Computed values

Crystal & Symmetry & Theory & Remark & Bulk modulus B [GPa] & expt. \\
\hline
L10 FePt & P4/mmm & SevenNet-0 (machine-learned potential) & - & 182 & FePt (L1_0 tetragonal, P4/mmm): bulk modulus 231 GPa (300 K, high-pressure synchrotron powder XRD) \\
Ru2NbTi & Fm-3m, cubic & MACE-MPA-0 (machine-learned potential) & - & 202 & - \\
layered hexagonal AlN & - & PBEsol & - & 214 & AlN (wurtzite, P63mc): bulk modulus 210.1 GPa (Brillouin scattering) \\
WTiC & P3m1, trigonal & SevenNet-0 (machine-learned potential) & - & 224 & - \\
Sn4S5Te3 & Cm, monoclinic & PET-OMat-S (machine-learned potential) & - & 33 & - \\
Al8P2As3Sb3 & P3m1 & MACE-MPA-0 (machine-learned potential) & - & 71 & - \\
bunsenite (NiO) & - & r²SCAN+rVV10 & not the ground state & 223 & bulk modulus 205 GPa \\
ZnSiN2 & R3m, rhombohedral & PBE+D3(BJ) & - & 180 & - \\
PbLa2Li2Si2 & Cmc2_1, orthorhombic & PET-OMat-S (machine-learned potential) & - & 54 & - \\
Hf3Mo3C2N4 & P3m1 & PET-MAD-S 1.6 (machine-learned potential) & - & 264 & - \\
SnGeSiN4 & Pm, monoclinic & PET-OMAD-S+D3(BJ) (machine-learned potential) & - & 156 & - \\
body-centered cubic K & - & PBE & - & 4 & bulk modulus 3.18 GPa (bcc) \\